crystal	symmetry	system	method	computed E_gap [eV]	measured
Hg2Pb3SnS6	P3m1	-	r2SCANh	0.58	-
TaGe	Fm-3m	-	HSE06 hybrid DFT	0.00	-
TiTaCu5Pt	Pmm2	biaxially strained by -2.4% in the (001) plane	HISS	0.00	-
HfCoGa2	Cmcm	biaxially strained by -1% in the (100) plane	vdW-DF	0.00	-
Pb4HgO5	I4/m	-	HSE06 hybrid DFT	1.69	-
V2IrNi2Si4	P3m1	+2% strain along the [0001] axis, no transverse cell relaxation	r2SCAN meta-GGA	0.00	-
NaHSe (sodium hydrogen selenide)	P21/m	-	DFT (PBEsol)	2.34	-
ZrTi2N	Cmmm	-	HSE03	0.00	-
SrSnO3 (strontium stannate)	Imma	biaxially strained by +2% in the (100) plane	mBJ	3.07	unstrained SrSnO3 (Pnma): band gap = 4.1 eV
Co7In	Fm-3m	at 5 GPa	DFT (PBEsol)	0.00	-
MnAs2O6	P-31m	up-up-down magnetic order	PBE0	3.84	-
Pd2Pb	P63/mmc	-	vdW-DF-cx	0.00	-
K2NiF4-type barium orthostannate	-	pressurized to 3 GPa	r2SCAN meta-GGA	3.61	-
FeZnPb2O6	R3	+3% uniaxial strain along [0001], other dimensions held	HSE06 hybrid DFT	0.00	-
CS2	Pa-3	at 2 GPa	DD-PBE0	4.88	-
15R-zinc sulfide	-	+0.75% shear deformation between [1-100] and [11-20]	r2SCAN meta-GGA	2.76	unstrained ZnS (phase not stated): band gap = 3.6 eV (300 K)